DFT results

When Ca2F2O2 (C2/m, No. 12) is calculated with r²SCAN+rVV10, the cell volume per atom is 12.9 A^3/atom.

We ran r²SCAN on Sc5Te (P4/mmm) (remark: the magnetic order is undecided) and found that its net magnetization is 0.06 Bohr magnetons per atom.

We ran r²SCAN on CoPb3Rh2 (Pmma, No. 51) and found that its cell volume per atom is 20.5 A^3/atom.

When TlSb (C2/m) is calculated with r²SCAN+rVV10, the cell volume per atom is 31.5 A^3/atom. Measurements on TlSb (Pm-3m) find a volume of 28.76 Å³/atom (diffraction).

We ran RPBE on Fe2Ge3Mn3(0001) (P63/mcm, No. 193) (slab: large) and found that its E_ad of O using RPBE is -0.456 eV.

We ran DD-r²SCANH with spin-orbit coupling on Hf2O7Y2 pyrochlore and found that its DD-r²SCANH direct–fundamental gap difference E_g,dir − E_g is 0.00 eV.

We ran r²SCAN, against HSE06's band edges on fluorine in an interstitial position (F_i) in As4BeCdGe2 (I-4, No. 82) and found that its donor depth below E_c is 0.75 eV, its acceptor level above the VBM is 0.26 eV and its deepest defect energy level (above the VBM or below the CBM, whichever is closer) is 0.26 eV.

When InOSc (R-3m, No. 166) is calculated with vdW-DF3-opt2, the heat of formation is -2.17 eV/atom.

When Co5Ga2Mn (P4/mmm, No. 123) is calculated with r²SCAN, the maximum on-site magnetic moment is 3.32 μB, the μ_0M_s is 1.28 T, the magnitude of the spin polarization at the Fermi level is 2 % and the energy of the lowest non-ferromagnetic order relative to the ferromagnetic state is 64 meV per magnetic atom.

When A-site-ordered perovskite CaCu3Mn4O12(1 0 0) is calculated with r²SCAN, the E_surf is 2.15 J m-2.

When the (122) surface of W3Mn3B4 (Amm2) is calculated with r²SCAN, the E_surf is 3.01 J m-2.

When chalcopyrite As2MgSi is calculated with HSE, the calculated band gap is 1.76 eV. Measurements on it find a band gap of 1.83 eV.

We ran r²SCAN+rVV10 on As12BaRh4(1 1 0) (Im-3, No. 204) and found that its E_surf is 1.07 J m-2.

We ran r²SCAN on YAlC (Cmcm) and found that its heat of formation is -0.51 eV/atom.

We ran r²SCAN on CCr2V (Cmcm, No. 63) and found that its G is 158 GPa and its Young's modulus (Y) is 403 GPa.

When CsNaO3Ti (Cmcm, No. 63) is calculated with HSE, the calculated band gap is 5.16 eV.

We ran r²SCAN+rVV10 on Br4GeMn (C2/m, No. 12) (remark: the magnetic order is undecided) and found that its maximum on-site magnetic moment is 4.51 μB, its μ_0M_s is 0.35 T and its energy of the lowest non-ferromagnetic order relative to the ferromagnetic state is -2 meV per magnetic atom.

When BeS5Zn4 (I-4, No. 82) is calculated with HSE, the cell volume per atom is 18.7 A^3/atom.

We ran r²SCAN on a neutral N vacancy in Zr3BiN (Cmcm) (N-rich) and found that its E_form is 3.92 eV.

We ran r²SCAN on Ni2Ta3(0 0 1) (I4/mmm, No. 139) (no spin) and found that its vacuum work function is 4.74 eV.

We ran r²SCAN on a neutral zinc vacancy (VZn) in Cs2S4Zn3 (Ibam, No. 72) and found that its change in net spin moment caused by a single vacancy is 0.00 μB.

When Bi2Pt2Sr (P21/m, No. 11) is calculated with r²SCAN (remark: with spin-orbit coupling), the E_hull (compound itself excluded from the hull) is 43 meV per atom.

When monoclinic AgO is calculated with HSE, the calculated band gap is 1.07 eV. Experimentally, it has a band gap of 1.0 eV (lower end of a quoted experimental range).

We ran r²SCAN on GeNdPd2 (Pnma, No. 62) and found that its cell volume per atom is 19.2 A^3/atom.

When In26N27Rh (F-43m, No. 216) is calculated with r²SCANh, the heat of formation is -0.02 eV/atom.

When AuMgZn2 (I4/mmm, No. 139) is calculated with r²SCAN, the net magnetization is 0.00 Bohr magnetons per atom.

When GaNd3O6 (Cmc21, No. 36) is calculated with HSE (remark: 4f levels left out), the calculated E_g (direct) is 5.45 eV.

We ran r²SCAN on the (110) surface of BiGa15Te8Se32 (I-4) and found that its E_surf is 0.22 J m-2.

When Ag2CdS2Se2Sn (C2, No. 5) is calculated with DD-RSH-CAM with spin-orbit coupling, the calculated band gap is 1.32 eV.

When Mg3N4SiSr (I41/a, No. 88) is calculated with r²SCAN, the G is 81 GPa and the Young's modulus (Y) is 201 GPa.

We ran r²SCAN on Cu2FeSc8 (C2/m, No. 12) and found that its bulk elastic modulus is 71 GPa.

When rutile O2Sn(1 1 0) (P42/mnm, No. 136) is calculated with r²SCAN, the electron affinity E_ea calculated with a semilocal XC functional is 6.49 eV and the E_vac − E_VBM (semilocal DFT) is 8.26 eV. Experiment gives O2Sn (P42/mnm) an electron affinity of 4.3 eV. Experiment gives O2Sn (rutile, P42/mnm) an ionisation energy of 8.5 eV.